compound, symmetry, functional, atomic volume [Å^3/atom], expt.
LiBa2CuAs2, P-6m2, PBE, 26.3, -
Th₂Bi, "I4/mcm, no. 140", r2SCAN, 32.4, -
Na3WN3, Cc, r2SCAN, 15.2, "volume 15.37 Å³/atom (293 K, diffraction)"
Ba₂CrN₃, "P1̄, no. 2", r2SCAN+rVV10, 17.7, -
RbNbOCl₄, "C2, no. 5", r2SCAN+rVV10, 24.5, -
NaBaCu2As2, P-3m1, r2SCAN+rVV10, 22.0, -
Rb2AuGaF6, I4/mmm, HSE06, 18.0, -
CsGaO2, Cmc21, r2SCAN, 21.4, -
Ruddlesden–Popper Cs₃Cd₂Cl₇, -, r2SCAN+rVV10, 31.0, -
rhombohedral potassium hexafluoroarsenate, -, r2SCAN, 15.6, "volume 14.17 Å³/atom (291 K, diffraction)"
Ca₂Ga₂As, "R3̄m, no. 166", r2SCAN, 23.5, -
Ir₃Sn₇, "Im3̄m, no. 229", r2SCAN+rVV10, 20.7, volume 20.45 Å³/atom (diffraction)
HgAl₂S₄, "I4̄, no. 82", HSE06, 22.9, volume 22.07 Å³/atom (diffraction)
Na₂Sr₂Pd, "I4/mmm, no. 139", r2SCAN, 36.0, -
ScTaS4, P2/m, r2SCAN+rVV10, 21.2, -
OsIrP, "F4̄3m, no. 216", r2SCAN, 14.2, -
mercury(II) metavanadate, "C2/m, no. 12", PBEsol, 14.1, HgV2O6 (Pbca): volume 11.81 Å³/atom (diffraction)
CaMg₂SbN, "P4/mmm, no. 123", LAK, 18.8, -
Ba2LuCuO4, P4/mmm, r2SCAN, 18.4, -
Ca4LaN3, R-3m, r2SCAN, 23.0, -
TlCuHfSe₃, "Cmcm, no. 63", r2SCAN+rVV10, 23.2, -
CaAsO₂Cl, "P2₁/m, no. 11", r2SCAN, 17.9, -
SnH₂·NH₃·H₂O, "P2₁, no. 4", r2SCAN+rVV10, 10.6, -
NaPOS₂, "P2₁, no. 4", r2SCAN+rVV10, 21.0, -